Benchmark for GdLu3S6 (P21/m)

Volume
- expt.: 22.55 Å³/atom (diffraction)
- calculated, r2SCAN: 22.2 Å³/atom
- calculated, PBE: 22.43 Å³/atom
- calculated, r2SCAN+rVV10: 21.91 Å³/atom